We ran r²SCAN+U on LaMnO₆Sb (P312) and found that its volume is 13 Å³ per atom.
We ran r²SCAN+rVV10 on AgAlSSe (I2₁2₁2₁) and found that its volume is 23 Å³ per atom.
When Ag₂GeSTe₂ (Cmc2₁) is calculated with HSE06+D3, the volume is 27 Å³ per atom.
We ran r²SCAN+rVV10 on Ga₂S₂Te (I4₁md) and found that its volume is 25 Å³ per atom.
When caesium tungstate (Cs₂WO₄) (Pnma) is calculated with r2SCAN, the volume is 23 Å³ per atom.
We ran r²SCANh on Mg7HgZn16S24 (Pm) and found that its volume is 21 Å³ per atom.
We ran r2SCAN on AlGeTe3 (P-31m) and found that its volume is 31 Å³ per atom.
We ran r2SCAN on AlCa₄Ge₇O₂₈Zr₄ (P1) and found that its volume is 13 Å³ per atom.
When CCoHo₂ (Immm) is calculated with r2SCAN, the volume is 20 Å³ per atom.
We ran r2SCAN on Al₃₀MgN₃₂Po (P4̄3m) (no spin) and found that its volume is 11 Å³ per atom.
When O₈SnSr₆ (Fm3̄m) is calculated with r2SCAN, the volume is 17 Å³ per atom.
We ran r2SCAN on strontium dioxide (SrO₂) (Immm) and found that its volume is 15 Å³ per atom. In the lab, SrO2 (I4/mmm) shows a volume of 13.76 Å³/atom (diffraction).
When Hf16Mo16(CN)C31 (R3m) (no spin) is calculated with r2SCAN, the volume is 11 Å³ per atom.
When Y5C (R-3m) is calculated with r2SCAN, the volume is 29 Å³ per atom.
When Cu₄₇RhSn₁₆ (Cm) is calculated with r2SCAN, the volume is 14 Å³ per atom.
When HgRuSc₂ (P4/mmm) is calculated with r2SCAN, the volume is 19 Å³ per atom.
When Ir₂SiZr (Cmcm) is calculated with r2SCAN, the volume is 16 Å³ per atom.
We ran r2SCAN on C₅Hf₈ (R3̄m) and found that its volume is 15 Å³ per atom.
When AgGaMgTe₃ (Cm) is calculated with r2SCAN, the volume is 32 Å³ per atom.
When AlIn₃₁O₄₈ (R3) is calculated with r²SCANh, the volume is 12 Å³ per atom.
We ran r²SCAN+rVV10 on Y2O2(O2) (C2/m) and found that its volume is 13 Å³ per atom. As measured, Y2O2(O2) (P21/c) has a volume of 17.16 Å³/atom (diffraction).
We ran r2SCAN on Ge₂Hf₃Ni₄Si₂ (Immm) and found that its volume is 14 Å³ per atom.
When Ba3Au2 (R-3) is calculated with r2SCAN, the volume is 38 Å³ per atom.
We ran r²SCAN+rVV10 on rock-salt SrO (Fm-3m) and found that its volume is 17 Å³ per atom. Measurements on it find a volume of 17.01 Å³/atom (diffraction).
When Ir₂O₁₂Y₅ (C2/m) is calculated with r2SCAN, the volume is 13 Å³ per atom.
When Ga₃O₇SmSr (Cmm2) is calculated with HSE06, the volume is 14 Å³ per atom.
We ran r²SCAN+rVV10 on ClSe₁₂Te₄Zn₁₆ (R3m) (no spin) and found that its volume is 24 Å³ per atom.
When PbBrF (P4/nmm) is calculated with r²SCAN+rVV10, the volume is 22 Å³ per atom. In the lab, PbBrF (P4/nmm) shows a volume of 22.10 Å³/atom (diffraction).
We ran r²SCAN+rVV10 on Co₂Ni₅ (C2/c) and found that its volume is 10 Å³ per atom.
When GdO₃PdRb (C2/m) is calculated with r2SCAN, the volume is 16 Å³ per atom.
We ran r2SCAN on PdRe₃ (P6₃/mmc) and found that its volume is 15 Å³ per atom.
We ran r²SCAN+rVV10 on HfTaC2 (R-3m) and found that its volume is 12 Å³ per atom.